Calculated properties

hcp Pd; GFN1-xTB (tight binding); lowest optical phonon at the zone centre (negative if imaginary): 61.93 cm⁻¹
TiPtS4 (C2/m); r2SCAN+rVV10; density: 5.285 g/cm³; mean distance to the nearest neighbour: 2.406 Å; lattice constant a: 12.70 Å; lattice constant b: 3.474 Å; lattice constant c: 5.854 Å; β of the conventional cell: 115.5 °
In5AlP6 (Cm), -1% [001] uniaxial strain; GGA-PBEsol; lattice constant a: 17.96 Å; lattice constant b: 4.110 Å; lattice constant c: 8.138 Å; density: 4.468 g/cm³; mean distance to the nearest neighbour: 2.477 Å; shortest distance from P to its first shell of neighbours: 2.373 Å
In3GaAl2N6 (Cm); GGA-PBEsol; shortest distance from N to its first shell of neighbours: 1.869 Å; longest distance from N to its first shell of neighbours: 2.177 Å
Si (P63/mmc); GGA-PBE; volume: 14.5 Å³ per atom; vs expt.: Si (Fd-3m): volume = 20.02 Å³/atom (298 K, diffraction)
MgSnH3 (Cmcm), at 8 GPa; GGA-PBEsol; longest distance from Sn to its first shell of neighbours: 2.380 Å; change in volume: -14.13 %
rutile TiO2, +1.2% [001] uniaxial strain; GGA-PBE; lowest optical phonon at the zone centre (negative if imaginary): -121.8 cm⁻¹; mean electronic relative permittivity: 8.023; long-wavelength refractive index (mean over directions): 2.833; vs expt.: unstrained TiO2 (rutile, P42/mnm): electronic permittivity = 7, refractive index = 2.62 (smaller of the two principal indices)
CoAuGa2Al2 (R-3m); MACE-MPA-0 (machine-learned potential); formation energy: -0.31 eV per atom
marcasite-type FeSe2; PET-MAD-S 1.6 (machine-learned potential); volume: 16.5 Å³ per atom; vs expt.: volume = 16.58 Å³/atom (diffraction)
Tl3AsSe2S (Cm), (001)-plane biaxial strain: +2.25%; GGA-PBEsol (remark: doubtful: the gap is so narrow that the bands may be inverted); electron effective mass: 0.27 electron masses
SbVTe4, two-dimensional (2D) nanosheet, uniaxially strained in-plane by +3%, normal to a shortest lattice vector; GGA-PBEsol; density of states within about 0.2 eV of the Fermi level: 0.509 states/eV per atom; spin polarisation near the Fermi level: 31.95 %; largest spin moment on one atom: 1.207 μB
Ta3VC4 (Pmmm); r2SCAN meta-GGA; density of states within about 0.2 eV of the Fermi level: 0.382 states/eV per atom
W4HfSi7 (Amm2), under an applied pressure of 4 GPa; GGA-PBEsol; volume: 14.0 Å³ per atom
CrTaO4 (Pmn21); r2SCAN meta-GGA; magnetic moment: 0.50 μB per atom
W3ReS2Se6 (Pm); PBE+D3(BJ); formation energy: -0.55 eV per atom
Ti3Hg (Pm-3m); GGA-PBEsol; volume: 16.9 Å³ per atom; vs expt.: volume = 18.07 Å³/atom (diffraction)
Zr3TiSi4 (Pm), -1% uniaxial strain along [010]; GGA-PBEsol; volume: 16.6 Å³ per atom
RuCoCdAl (P4mm); TPSS (remark: doubtful: it includes the strain energy of another functional's geometry); formation energy: -0.06 eV per atom
beta′-AgZn; CHGNet 0.3.0 (machine-learned potential); shear modulus (Hill average): 4.38 GPa; Young's modulus (Hill average): 12.90 GPa; elastic constant C11: 85.67 GPa; elastic constant C12: 82.76 GPa; elastic constant C44: 8.75 GPa; Poisson's ratio (Hill average): 0.474; vs expt.: C11 = 101.9 GPa (ultrasonic pulse-echo data of Matsuo 1980), C44 = 54.8 GPa (ultrasonic pulse-echo data of Matsuo 1980)
CuNi3 (Pm-3m), under an applied pressure of 2 GPa; r2SCAN meta-GGA (remark: doubtful); density of states within about 0.2 eV of the Fermi level: 0.884 states/eV per atom; spin polarisation near the Fermi level: -64.37 %
Pb2Sn2SeSTe2 (Pm); GGA-PBE; lattice constant a: 7.670 Å; lattice constant b: 4.425 Å; lattice constant c: 7.740 Å; density: 6.820 g/cm³; mean distance to the nearest neighbour: 3.023 Å; β of the conventional cell: 109.3 °
ordered AlP0.75As0.25 (Cm); GFN1-xTB (tight binding); shear modulus (Hill average): 35.96 GPa; Young's modulus (Hill average): 92.00 GPa; Poisson's ratio (Hill average): 0.279; Vickers hardness (empirical estimate): 5.429 GPa; longitudinal speed of sound in a polycrystal: 6.630 km/s; transverse speed of sound in a polycrystal: 3.669 km/s
ordered ZnS0.625Se0.375 (P3m1); WC; volume: 20.3 Å³ per atom
Fe (I4/mmm); GGA-PBE; volume: 10.8 Å³ per atom; vs expt.: Fe (Im-3m): volume = 11.78 Å³/atom (298 K, diffraction)
Li3Ga (Fm-3m), same cell size and shape as Li3Ag; GGA-PBE; density of states within about 0.2 eV of the Fermi level: 0.409 states/eV per atom; mean Fermi velocity: 8.032 10⁵ m/s
TiSiO4 (Cmmm), -0.5% biaxial strain in the (001) plane; GGA-PBE; electron effective mass: 0.84 electron masses
LuNbMo4 (F-43m); TPSS; density of states within about 0.2 eV of the Fermi level: 0.513 states/eV per atom
Li2SrGa2 (I4/mmm), (001)-plane biaxial strain: +3%; PET-OMat-S (machine-learned potential); energy relative to the unstrained cell: 6.934 meV/atom; mean in-plane stress, positive in tension: 1.618 GPa
RhCo (P3m1); GGA-PBEsol; formation energy: 0.08 eV per atom
Cr5P4I4 (P3m1), (0001)-plane biaxial strain: +1%; SevenNet-l3i5 (machine-learned potential); energy relative to the unstrained cell: 1.257 meV/atom; mean in-plane stress, positive in tension: 0.837 GPa
Pb2ZrSnO6 (P4mm), +0.5% biaxial strain in the (110) plane; PET-MAD-S 1.6 (machine-learned potential); volume: 14.3 Å³ per atom
hessite (Ag2Te), (001)-plane biaxial strain: -1.5%; GGA-PBEsol; density of states within about 0.4 eV of the Fermi level: 0.141 states/eV per atom; energy relative to the unstrained cell: 2.642 meV/atom; mean in-plane stress, positive in tension: -1.310 GPa